Simulation summary

crystal  space group  case  theory  result  observed
Sr2BN2Br  R-3m  -  r²SCAN+rVV10  crystal density 3.80 g/cm3; E_hull (compound itself excluded from the hull) -33 meV per atom; atomization energy per atom 5.18 eV/atom  Sr2BN2Br (trigonal): density = 3.77 g/cm³ (X-ray density)
tetragonal indium arsenide (InAs)  I-4m2  -  GGA-PBE  theoretical band gap Eg 0.00 eV  InAs (zincblende, F-43m): band gap = 0.36 eV (300 K, direct)
orthorhombic potassium platinum oxide (K2PtO2)  Immm  -  r²SCAN  V/N 16.4 Å³/atom  -
tetragonal intermetallic La3Th4Sc4  I4/mmm  -  GGA-PBEsol  V/N 28.8 Å³/atom  -
tetragonal Sr2NiPoO6  I4/m  -  r²SCAN+U  formation energy per atom -1.99 eV/atom  -
cubic lutetium magnesium selenide (Lu2MgSe4)  Fd-3m  -  r²SCAN+rVV10  crystal density 6.18 g/cm3; E_hull (compound itself excluded from the hull) -2 meV per atom; atomization energy per atom 5.03 eV/atom  -
CrTiO3  P-1  -  r²SCAN+U+rVV10  net magnetization 0.00 μB per atom  -
BaO  P63/mmc  -  r²SCAN  crystal density 5.12 g/cm3; atomization energy per atom 5.16 eV/atom  BaO (Fm-3m): cohesive energy = 983 kJ/mol, or 5.09 eV per atom (298 K, standard enthalpy of atomisation); BaO (rock salt, Fm-3m): density = 6.001 g/cm³ (296 K, X-ray density)
tetragonal manganese cobalt rhodium antimonide (Mn2Co2RhSb)  P4/nmm  -  r²SCAN  crystal density 9.26 g/cm3; atomization energy per atom 4.28 eV/atom; density of states at the Fermi level 0.26 per eV per atom  -
MgZnPo2  I-42d  -  r²SCAN  theoretical band gap Eg 0.94 eV  -
TmCd3  Cmcm  no spin  r²SCAN  V/N 22.6 Å³/atom  TmCd3 (Cmcm): volume = 22.60 Å³/atom (diffraction)
VOs  Pm-3m  no spin  GGA-PBE  formation energy per atom -0.23 eV/atom  -
Ti4VSi3  I4/mcm  -  GGA-PBEsol  constant-volume pressure rise per kelvin at 300 K from DFT-PBEsol 3.66 MPa/K  -
rhombohedral lithium iridium fluoride (LiIrF6)  R-3  -  GGA-PBE  max. atomic moment 0.86 μB; spontaneous magnetization 0.21 T; spin polarization ratio at the Fermi energy (absolute value) 100 %; energetic preference for ferromagnetism over the lowest-lying alternative ordering 17 meV per magnetic atom  -
hexagonal sodium copper niobium sulfide (NaCuNb2S4)  P6_3mc  -  r²SCAN  crystal density 4.84 g/cm3; atomization energy per atom 4.89 eV/atom  -
monoclinic intermetallic Na5Hg2  C2/c  -  GGA-PBE  crystal density 3.97 g/cm3; E_hull (compound itself excluded from the hull) 11 meV per atom; atomization energy per atom 0.99 eV/atom; density of states at the Fermi level 0.41 per eV per atom  -